Simulation summary

Calculations on AgC4N3 (space group Ima2) with r2SCAN yield an electronic permittivity by r2SCAN of 3.15.

With r2SCAN, we obtain for RbAsCl6 (space group R-3) a field gradient Vzz at Cl of 30.39 10²¹ V/m², an asymmetry η of the gradient at Cl of 0.08, a quadrupole resonance frequency of ³⁵Cl of 30.04 MHz and a quadrupole coupling of ³⁵Cl of 60.03 MHz.

Calculations on TiWO2(PO4)2 (space group Pc) with DD-r2SCANH with spin-orbit coupling yield an excess of the least direct gap over the band gap by DD-r2SCANH of 0.08 eV.

With r2SCAN+rVV10, we obtain for YHSe (space group P-6m2) a volume of 16.5 Å³/atom.

Calculations on rubidium copper tantalum sulfide (RbCu2TaS4) (space group Pbcm) with r2SCAN yield a theoretical Kane energy of the transition across the least direct gap of 0.00 eV.

With r2SCAN+U, we obtain for La2NiCoO6 (space group R-3) a formation energy of -2.53 eV/atom.

Calculations on Zn2SeBr2 (space group I-4m2) with a calculation of effective masses (r2SCAN on HSE06+D3's structure, without spin-orbit coupling) yield a mean hole mass of 1.01 mₑ, a density-of-states mass of the electrons of 0.24 mₑ, an electron mass in the lightest direction of 0.24 mₑ, an electron mass in the heaviest direction of 0.27 mₑ, an electrons' distance to the next band at their edge of 1.75 eV and a density-of-states mass of the holes of 2.72 mₑ.

With r2SCAN+rVV10, we obtain for sodium platinum selenide (NaPt2Se3) (space group R-3m) a magnetic moment of 0.00 μB/atom.

Calculations on ZrSiTe (space group P-3m1) with rev-vdW-DF2 yield a volume of 23.1 Å³/atom. In experiments on ZrSiTe (P4/nmm), the volume is 21.58 Å³/atom (diffraction).

Calculations on ordered Hf0.25Zr0.5Ti0.25 (space group P-6m2) with PBE yield a volume of 21.8 Å³/atom.

Calculations on TaRu2B2 (space group P31) with r2SCAN yield a spin polarisation of the current, negative for the minority spin of 0.0 %, a lowest plasma frequency of any direction of 1.76 eV, a highest plasma frequency of any direction of 1.91 eV, a resistivity times mean free path of 22.0 10⁻¹⁶ Ω m², a resistivity times mean free path, along the best axis of 21.9 10⁻¹⁶ Ω m² and a resistivity times mean free path, along the worst axis of 22.1 10⁻¹⁶ Ω m².

Calculations on intermetallic ZrNb (space group Pm-3m) with r2SCAN yield a formation energy of 0.16 eV/atom.